DFT results

| Crystal | Symmetry | Case | Functional | Workfunction [eV] | experiment |
|---|---|---|---|---|---|
| RuEuB4 | Pbam | (211) facet | r2SCAN | 3.64 | - |
| A15 AuZr3 | - | (321) facet | r2SCAN | 3.46 | - |
| TiZr2N2 | C2/m | (20-1) facet | r2SCAN | 2.97 | - |
| Mn4TbSi2 | Cmmm | (041) facet | r2SCAN | 3.87 | - |
| pyrite-type RhSe2 | Pa-3 | (201) surface | r2SCAN | 4.98 | - |
| LaIrCu | Imma | (101) surface | r2SCAN | 2.68 | - |
| RuEr3C4 | Immm | (112) facet | r2SCAN | 3.20 | - |
| Cu2CoSc8 | C2/m | (010) facet | r2SCAN | 3.48 | - |
| Zr2Sc6O | C2/m | (001) facet | r2SCAN | 3.44 | - |
| Al2Th | Fd-3m | (331) facet | r2SCAN | 3.38 | - |
| ZrIr2Si | Pnma | (001) facet | r2SCAN | 4.35 | - |
| VFe6Ge | P4/mmm | (112) surface | r2SCAN | 4.75 | - |
| In3Cu2La3 | Cmcm | (010) facet | r2SCAN | 2.78 | - |
| Sc4SbTe3 | P63/mmc | (10-10) facet | r2SCAN+rVV10 | 3.82 | - |
| Ta2B | I4/mcm | (103) surface | r2SCAN | 4.03 | - |
| AgSrGe | P-6m2 | (11-22) facet | r2SCAN | 2.79 | - |
| Pd2Se | Pnma | (211) facet | r2SCAN | 5.10 | - |
| Ti5Te4 | I4/m | (310) facet | r2SCAN+rVV10 | 4.00 | - |
| Zn2Ti4O | Fd-3m | (100) facet | r2SCAN | 3.96 | - |
| W4Ta5 | I4/mmm | (001) facet | r2SCAN | 4.00 | - |
| Pd3Ge4 | R-3m | (10-11) facet | PBEsol | 4.60 | - |
| FeTi3S6 | P-31c | (2-1-12) surface | r2SCAN | 5.07 | - |
| Hf4GaSi | P4/mcc | (201) surface | r2SCAN | 3.74 | - |
| AlV4C3 MAX phase | - | (10-10) facet | r2SCAN | 4.24 | - |
| Mn2Ge | P63/mmc | (11-20) facet | r2SCAN | 4.27 | - |
| TlLa4Te3 | I4/mmm | (100) surface | r2SCAN+rVV10 | 3.09 | - |
| wurtzite-derived orthorhombic SnZnN2 | Pna21 | (110) facet | r2SCAN+rVV10 | 5.13 | SnZnN2 (Pna21): work function 4.04 eV (film, (001) face, UPS) |
| Fe5YB2 | Immm | (100) facet | r2SCAN | 3.75 | - |
| TiGeSi | Cmcm | (151) surface | r2SCAN | 4.41 | - |
| La3Sb2O | Pnma | (111) facet | r2SCAN+rVV10 | 2.78 | - |
| AgPt4Y | F-43m | (100) facet | r2SCAN+rVV10 | 4.90 | - |
| CaTi4Rh5 | P4/mmm | (001) surface | r2SCAN | 1.98 | - |